Computed values

VCu (space group No. 123) was studied in r2SCAN (remark: doubtful), where its mean NN distance equals 2.455 Å, its cell length a equals 2.455 Å and its c-axis lattice parameter equals 4.064 Å.

Within PET-MAD-S 1.6 (machine-learned potential), BaCaCdP2 (space group Cmc21) is found to have a bulk modulus B of 47 GPa.

NbZr2C (space group No. 63) (+3% biaxial strain parallel to (010)) was studied in HSE06, where its calculated band gap equals 0.00 eV.

TiNb2AlC2 (space group No. 194) was studied in optPBE-vdW, where its formation energy equals -0.74 eV per atom.

LaNi2SbC (space group No. 63) was studied in PBEsol+DMFT, where its largest long-lived d-shell local moment in the paramagnetic state equals 0.048 μ_B, its max. d-shell μ_inst equals 1.037 μ_B and its effective mass enhancement equals 1.178.

Within PBEsol, Be4SO3 (space group No. 38) (+2% biaxial (001) strain at constant perpendicular cell length) is found to have a calculated band gap of 2.86 eV.

Within MACE-MPA-0 (machine-learned potential), hexagonal ZnTe (space group No. 186) (+2% biaxial strain parallel to (11-20)) is found to have a V/N of 30.7 Å³/atom. Experimentally, unstrained ZnTe (P63mc) has a volume of 27.59 Å³/atom (diffraction).

Al3GaO4 (space group C2) was studied in r2SCAN, where its ε(0) equals 10.1.

BeCuSb (space group No. 166) was studied in r2SCAN, where its formation energy equals 0.13 eV per atom.

Within PBEsol, GeSi3 (space group No. 51) is found to have a V/N of 20.6 Å³/atom.

Ta3VPt4Al4 (space group No. 215) was studied in PBEsol, where its V/N equals 17.7 Å³/atom.

Within HSE06, CdMg3S2Te2 (space group No. 6) (+0.75% biaxial strain parallel to (001)) is found to have a calculated band gap of 1.89 eV.